Calculated properties

Q: What does PBE+U give for VRh2O6 [P42/mnm]?
A: The largest spin moment on one atom is 1.100 μB.

Task: estimate the SevenNet-0 (machine-learned potential) result for SnZn$_{4}$SiO$_{8}$ [I$\bar{4}$].
Answer: shear modulus (Hill average) 31.08 GPa, Young's modulus (Hill average) 85.30 GPa, elastic constant C11 133.2 GPa, elastic constant C12 98.11 GPa, elastic constant C13 98.54 GPa and elastic constant C33 145.2 GPa

Task: estimate the rigid-ion Morse (force field) result for LiNbO3-type magnesium metastannate ([0001] axis strained uniaxially by -1%).
Answer: lowest optical phonon at the zone centre (negative if imaginary) 187.6 cm⁻¹

Q: What does r2SCAN meta-GGA give for HfNbSr$_{2}$O$_{6}$ [P4/mmm] (under an applied pressure of 8 GPa)?
A: The volume is 13.0 Å³/atom.

Task: estimate the DFT (PBEsol) result for Mo$_{3}$TiN$_{4}$ [P$\bar{6}$m2] ([11$\bar{2}$0] axis strained uniaxially by -1.6%).
Answer: volume 9.6 Å³/atom

Q: What does r2SCAN+D3(BJ) give for ZrTiTe$_{4}$ [P2/m] (under an applied pressure of 4 GPa)?
A: The lattice constant a is 6.319 Å, the lattice constant b is 3.776 Å, the lattice constant c is 6.574 Å, the density is 6.876 g/cm³, the mean distance to the nearest neighbour is 2.769 Å and the mean distance from the Zr site to its 6 nearest neighbours is 2.840 Å.
In experiments on ZrTiTe4 (P2/m), c = 6.55 Å (X-ray diffraction, on the paper's own axes).

Task: estimate the DFT (PBE) result for a sheet of AsNbSe$_{4}$ (remark: doubtful).
Answer: work function 5.37 eV

Task: estimate the DFT (PBE) result for cubic ZrO2 [Fm-3m] (at 6 GPa).
Answer: volume 10.9 Å³/atom
Measurements on ZrO2 (Fm-3m) at ambient pressure find a volume of 10.99 Å³/atom (diffraction).

Q: What does PET-OMat-S+D3(BJ) (machine-learned potential) give for AlBNAs [P$\bar{6}$m2] ((0001) biaxial strain, ε = -0.5%)?
A: The energy relative to the unstrained cell is 1.280 meV/atom and the mean in-plane stress, positive in tension is -2.711 GPa.

Task: estimate the r2SCAN meta-GGA result for TaNbN$_{2}$ [P$\bar{3}$m1] (lattice parameters set to HfTaN$_{2}$ values).
Answer: mean Fermi velocity 3.840 10⁵ m/s

Task: estimate the SevenNet-l3i5 (machine-learned potential) result for antifluorite lithium selenide ((110) biaxial strain, ε = +1%).
Answer: volume 18.8 Å³/atom
Experimentally, unstrained Li2Se (Fm-3m) has a volume of 18.05 Å³/atom (diffraction).

Task: estimate the DFT (PBEsol) result for Sn$_{3}$Si$_{4}$C$_{5}$Ge$_{2}$ [Cm] ((001) biaxial strain, ε = -1.6%).
Answer: longest distance from C to its first shell of neighbours 2.381 Å and strain normal to the (001) plane 0.959 %

Task: estimate the DFT (PBE) result for WSe$_{3}$ (tungsten triselenide) [P4/mbm].
Answer: calculated band gap 0.00 eV

Task: estimate the DFT (PBE) result for Zr$_{4}$HfN$_{5}$ [I4/m] ((100) biaxial strain, ε = +2.4%).
Answer: density of states within about 0.2 eV of the Fermi level 0.341 states/eV per atom, energy relative to the unstrained cell 20.57 meV/atom and mean in-plane stress, positive in tension 11.33 GPa

Q: What does r2SCAN meta-GGA give for orthorhombic vanadium pentoxide [Pmmn] ((100) biaxial strain, ε = +1.5%)?
A: The hole mass (harmonic mean over directions) is 2.921 m_e, the energy relative to the unstrained cell is 1.758 meV/atom and the mean in-plane stress, positive in tension is 1.773 GPa.

Q: What does PBE+D3(BJ) give for MoAsF [R3m] ([1$\bar{1}$00] axis strained uniaxially by +2.25%) (remark: doubtful)?
A: The electron effective mass is 0.97 m_e.

Task: estimate the r2SCAN meta-GGA result for Zn$_{2}$CdSSe$_{2}$ [P3m1] (under an applied pressure of 1.5 GPa).
Answer: mean electronic relative permittivity 6.085

Task: estimate the HSE06 hybrid DFT result for AlGaN$_{2}$ [P3m1] ((0001) biaxial strain, ε = -1%).
Answer: calculated band gap 4.19 eV

Task: estimate the PET-OMat-S (machine-learned potential) result for ZrRu3C [Pm-3m].
Answer: shear modulus (Hill average) 162.9 GPa, Young's modulus (Hill average) 401.2 GPa, elastic constant C11 474.8 GPa, elastic constant C12 136.2 GPa, elastic constant C44 158.8 GPa and Poisson's ratio (Hill average) 0.232

Q: What does DFT (PBE) give for NiPtCoFe [Pmmm] ((001) biaxial strain, ε$_{∥}$ = +2%, ε$_{⊥}$ = 0)?
A: The magnetic moment is 1.44 μB/atom.
Experimentally, unstrained Fe0.25Co0.25Ni0.25Pt0.25 (alloy, Fm-3m) has a saturation moment per atom of 1.464 μB (magnetization isotherm at 50 K).

Q: What does DFT-LDA give for SrPbZr2O6 [Pmm2]?
A: The lowest optical phonon at the zone centre (negative if imaginary) is 56.96 cm⁻¹, the mean electronic relative permittivity is 5.273 and the long-wavelength refractive index (mean over directions) is 2.296.

Task: estimate the GFN1-xTB (tight binding) result for h-BN [P63/mmc] (-3% biaxial strain in the (0001) plane).
Answer: calculated smallest direct gap 3.623 eV
In experiments on BN (hexagonal (layered), P63/mmc), the smallest direct gap is 6.42 eV (film, 300 K, photocurrent excitation spectroscopy).

Task: estimate the r2SCAN+rVV10 result for ZnPb$_{2}$F$_{6}$ [I4/mmm] (under an applied pressure of 5 GPa).
Answer: volume 12.8 Å³/atom

Task: estimate the r2SCAN meta-GGA result for InScGe [F$\bar{4}$3m].
Answer: volume 24.3 Å³/atom

Q: What does LAK give for InScN2 [P4/mmm]?
A: The volume is 12.4 Å³/atom.

Q: What does DFT (PBEsol) give for wurtzite aluminum phosphide?
A: The lowest optical phonon at the zone centre (negative if imaginary) is 98.93 cm⁻¹, the mean electronic relative permittivity is 8.390, the long-wavelength refractive index (mean over directions) is 2.897 and the birefringence (extraordinary less ordinary index) is 0.065.
In experiments on AlP (sphalerite, F-43m), the electronic permittivity is 7.5 (derived from refractive index measurements). In experiments on AlP (zincblende, F-43m), the refractive index is 3 (at 500 nm).

Q: What does PET-MAD-S 1.6 (machine-learned potential) give for RuWO$_{4}$ [Cmmm] ((010) biaxial strain, ε = +1%)?
A: The energy relative to the unstrained cell is 3.693 meV/atom and the mean in-plane stress, positive in tension is 5.341 GPa.

Task: estimate the DFT (PBE) result for rock-salt hafnium carbide ((110) biaxial strain, ε = +1.5%).
Answer: density 12.25 g/cm³, mean distance to the nearest neighbour 2.337 Å, shortest distance from Hf to its first shell of neighbours 2.337 Å, longest distance from Hf to its first shell of neighbours 2.363 Å and strain normal to the (110) plane -0.741 %
When unstrained HfC (cubic, Fm-3m) is measured, the density is 12.7 g/cm³.

Task: estimate the optB88-vdW result for Cs2AuInBr6 [P4/mmm].
Answer: volume 33.9 Å³/atom

Task: estimate the DFT-LDA result for Ag$_{3}$Ca$_{3}$AsP$_{2}$ [P$\bar{6}$2c] (remark: doubtful: it includes the strain energy of another functional's geometry).
Answer: energy relative to the P-62m order with 67% unlike pairs 4.589 meV/atom

Task: estimate the PBE0@PBE result for LaLuO$_{3}$ (lanthanum lutetium oxide) [P3m1] ([0001] axis strained uniaxially by +1%).
Answer: calculated smallest direct gap 6.988 eV
When LaLuO3 (Pnma) is measured, the optical gap is 5.6 eV (at an unstated temperature, on a single crystal).

Task: estimate the DFT (PBEsol) result for Bi$_{3}$Ca [Pm$\bar{3}$m] (lattice parameters set to BaBi$_{3}$ values) (remark: doubtful).
Answer: density of states within about 0.2 eV of the Fermi level 0.476 states/eV per atom and mean Fermi velocity 9.319 10⁵ m/s